Simulation summary

In the lab, LiGaO2 (Pna21) shows a = 5.406, c = 5.013 Å (on the paper's own axes). When β-LiGaO2 is calculated with GGA-PBEsol, the a-axis lattice constant is 5.403 Å, the cell length b is 6.373 Å and the lattice parameter c is 5.021 Å.
In experiments on PtSn (P63/mmc), a = 4.111, c = 5.446 Å (niggliite). When NiAs-type PtSn is calculated with HSE06+D3, the a-axis lattice constant is 4.064 Å and the lattice parameter c is 5.410 Å.
Experiment gives Ga2SnGeS6 (Fdd2) a = 7.229, b = 45.366, c = 11.607 Å (298 K, diffraction, on the paper's own axes). When Ga2SnGeS6 (Fdd2) is calculated with HSE, the a-axis lattice constant is 7.241 Å, the cell length b is 45.701 Å and the lattice parameter c is 12.006 Å.
In the lab, LuIr2 (Fd-3m) shows a = 7.46 Å (diffraction). When LuIr2 (Fd-3m) is calculated with r²SCAN+D3, the a-axis lattice constant is 7.434 Å.
As measured, Tm (P63/mmc) has a = 3.53, c = 5.58 Å (hcp). We ran MS2 on hcp Tm (P63/mmc) and found that its a-axis lattice constant is 3.507 Å and its lattice parameter c is 5.436 Å.
In the lab, Cd (P63/mmc) shows a = 2.979, c = 5.617 Å (hexagonal close-packed). When hcp Cd is calculated with GGA-PBE, the a-axis lattice constant is 3.032 Å and the lattice parameter c is 5.731 Å.
Experiment gives HfRh (Pm-3m) a = 3.227 Å (CsCl type, X-ray diffraction). When HfRh (Pm-3m) is calculated with r²SCAN, the a-axis lattice constant is 3.249 Å.
We ran r²SCAN+D3 on La3Ni (Pnma) and found that its a-axis lattice constant is 6.999 Å, its cell length b is 10.099 Å and its lattice parameter c is 6.637 Å.
Experimentally, CdSO4 (Pmn21) has a = 6.558, b = 4.698, c = 4.719 Å (diffraction, on the paper's own axes). We ran B3LYP on alpha-CdSO4 and found that its a-axis lattice constant is 6.543 Å, its cell length b is 4.869 Å and its lattice parameter c is 4.900 Å.
Measurements on CsIO3 (R3m) find a = 6.605 Å. We ran GGA-PBE on CsIO3 (R3m) and found that its a-axis lattice constant is 6.738 Å and its lattice parameter c is 8.469 Å.
Measurements on RbH (Fm-3m) find a = 6.037 Å (X-ray diffraction). When rock-salt RbH (Fm-3m) is calculated with r²SCANh, the a-axis lattice constant is 6.004 Å.
When HfAu3 (Pmmn) is calculated with GGA-PBEsol, the a-axis lattice constant is 4.781 Å, the cell length b is 6.002 Å and the lattice parameter c is 4.887 Å.